Simulation summary

r2SCAN run on orthorhombic Al₆CaY in Pmm2, orthorhombic finished: calculated band gap = 0.00 eV
HSE06 run on monoclinic Fe₂PS₃ in Pm, monoclinic finished: calculated band gap = 0.15 eV
HSE06 run on Rb2USb2S6 in C2/m finished: calculated band gap = 2.20 eV
HSE06 run on Li2CdSiO4 in Pnma finished: calculated band gap = 4.61 eV
r2SCAN run on tetragonal Nb₄Ta₅W in P4/mmm, tetragonal finished: calculated band gap = 0.00 eV
HSE06 run on Na3PmTb2Te6 in C2/m (remark: 4f levels left out) finished: calculated band gap = 1.73 eV
HSE06 run on tetragonal BaIr₂Si₂ in I4/mmm, tetragonal finished: calculated band gap = 0.00 eV
HSE06 run on orthorhombic I₄RbTl₃ in Cmmm, orthorhombic finished: calculated band gap = 2.93 eV
r²SCAN+rVV10 run on monoclinic Br₄Cs₂F₂Np in C2/m, monoclinic finished: calculated band gap = 1.73 eV
HSE06 run on monoclinic AgS₂SeTlZr in P2₁/m, monoclinic finished: calculated band gap = 1.29 eV
HSE06 run on SmScO3 in Pnma (remark: 4f levels left out) finished: calculated band gap = 6.23 eV; vs experiment: SmScO3 (Pnma): optical gap = 5.55 eV (from extrapolating the direct absorption edge, at an unstated temperature, by spectroscopic ellipsometry, on a film)
HSE06 run on rhombohedral CeCsI₆Na₂ in R3, rhombohedral finished: calculated band gap = 4.19 eV